the rock salt TiN(001) surface (film thickness 18.9 Å) was studied in DFT (PBEsol), where its vacuum work function equals 3.0 eV. Experimentally, TiN (Fm-3m) has a work function of 3.9 eV (device electrode).
Within rVV10, a 2D sheet of monoclinic titanium sulfide (TiS3) in P2_1/m (3-layer slab) is found to have a VBM depth below vacuum of 5.5 eV.
Within DFT (PBE), the point defect Ru_Fe in bcc Fe in Im-3m (on 1 of 32 sublattice sites) is found to have an electronic DOS in a window of about ±0.4 eV centered on the Fermi energy of 0.943 states/eV per atom, a spin polarisation of the electronic states near the Fermi level of 27.95 %, a total spin moment per cell of 66.86 μ_B and a maximum local spin moment of 2.217 μ_B.
Within DFT (PBEsol), a slab cut parallel to the (100) plane of titanium silicide (TiSi) (~7 Å thick, outermost Ti replaced by V) is found to have a vacuum work function of 4.2 eV.
the cubic Na3SbS4(001) surface (film thickness 10.7 Å) was studied in HSE06@PBE, where its calculated lowest direct band-gap energy E_dir equals 3.161 eV.
Within DFT (LDA), the point defect V_P^{0} (site 2 of 4) in triclinic ordered Ga0.25Al0.75P in P1 (32-atom host supercell, chemical potentials taken from the elemental phases) (remark: doubtful: it includes the strain energy of another functional's geometry) is found to have a formation enthalpy of 4.2 eV.
The point defect Ca_Ba in tetragonal barium platinum sulfide (BaPt2S3) in P4_12_12 (on 1 of 4 sublattice sites) was studied in HSE06@PBE, where its calculated maximum gap around the Fermi energy equals 2.039 eV and its calculated ε(lowest unoccupied) − ε(highest occupied) equals 2.039 eV.
Within DFT (PBE), the point defect Ge_Al (next to 2 Al, 4 Cu and 4 Ru) in tetragonal RuCuAl3 intermetallic in I4mm (on 1 of 15 sublattice sites) is found to have a substitutional energy of 1.2 eV.
Within DFT (PBE), a (100) slab of tetragonal strontium hafnium zirconium oxide (Sr2HfZrO6) in I4/m (film thickness 5.8 Å) is found to have a VBM depth below vacuum of 5.2 eV.
the hexagonal ordered Ge0.75Si0.25(10-10) surface in P6_3mc (3.4 Å layer with hydrogen surface passivation) was studied in hybrid DFT (HSE06), where its calculated band gap equals 2.5 eV.
Within DFT (LDA), the point defect V_Co^{0} in cubic Co in Fm-3m (supercell size: 27 atoms) is found to have a mean radial displacement of the defect's first coordination shell (positive outward) of -0.006 angstrom and a largest displacement magnitude among host-lattice atoms of 0.008 angstrom.
tetragonal indium aluminum gallium antimonide (In2AlGaSb4) in I-42m was studied in PET-MAD-S 1.6+D3(BJ) (machine-learned potential), where its bulk modulus B0 equals 47 GPa.
the monoclinic NaSbO2(001) surface in C2/c (film thickness 10.9 Å) was studied in MACE-MPA-0 (machine-learned potential), where its specific surface energy equals 0.4 J m-2.
Within DFT (PBEsol), ferroelectric LiNbO3 in R3c is found to have a Hill-averaged shear modulus GH of 66.39 GPa, a VRH Young's modulus of 167.3 GPa, an elastic stiffness c11 of 204.7 GPa, an elastic stiffness c12 of 60.25 GPa, an elastic stiffness c13 of 72.45 GPa and an elastic stiffness c33 of 231.3 GPa. In experiments on it, the shear modulus is 68 GPa, the Young's modulus is 170 GPa, the C11 is 199.2 GPa (296 K, ultrasonic velocities), the C12 is 53 GPa (single crystal), the C13 is 75 GPa (single crystal, constant field) and the C33 is 245 GPa (single crystal, constant field).
Within BLYP, a (100) slab of tetragonal titanium niobium oxide (TiNbO4) in I-4m2 (film thickness 3.9 Å) is found to have an electronic DOS in a window of about ±0.2 eV centered on the Fermi energy of 0.462 states/eV per atom and a maximum local spin moment of 0.000 μ_B.
Within DFT (PBEsol), the CaBe2Ge2-type ThNi2P2(100) surface (film thickness 8.1 Å) is found to have a vacuum work function of 4.0 eV.
Within PBEsol+D3(BJ), trigonal Au2Ag intermetallic in P-3m1 is found to have a ΔHf of 0.0 eV per atom.
A slab cut parallel to the (10-10) plane of PdAuSn2 intermetallic (~15 Å thick, outermost Sn replaced by In) was studied in DFT (PBE), where its mean distance to the closest neighbouring atom equals 2.756 angstrom, its thickness between the outermost atoms equals 12.89 angstrom and its substituent–host NN distance in the slab equals 2.719 angstrom.
Within DFT (PBEsol), trigonal Ga6P5As in P3m1 is found to have a lattice parameter a of 3.870 angstrom and a unit-cell parameter c of 18.96 angstrom.
Within PET-OMat-S (machine-learned potential), IrCoGeSi in P21 is found to have a bulk modulus B0 of 137 GPa.
Within DFT (PBEsol), the point defect B_Ga in wurtzite GaN (on 1 of 18 sublattice sites) is found to have a lattice parameter a of 3.147 angstrom, a unit-cell parameter c of 5.130 angstrom, an average distance from the impurity site to the 4 nearest atoms of 1.654 angstrom and a relative change in volume per atom of -3.193 %.
Within AM05, the orthorhombic Mg5SSe3Te(100) surface in Imm2 (film thickness 6.4 Å) is found to have a VBM depth below vacuum of 5.1 eV.
Within DFT (PBE), the rutile-type IrO2(100) surface (film thickness 11.2 Å) is found to have an electronic DOS in a window of about ±0.2 eV centered on the Fermi energy of 0.769 states/eV per atom.
The (101) surface of LaNi2As2 in I4/mmm (7.6 Å film) was studied in DFT (r2SCAN), where its vacuum work function equals 4.5 eV.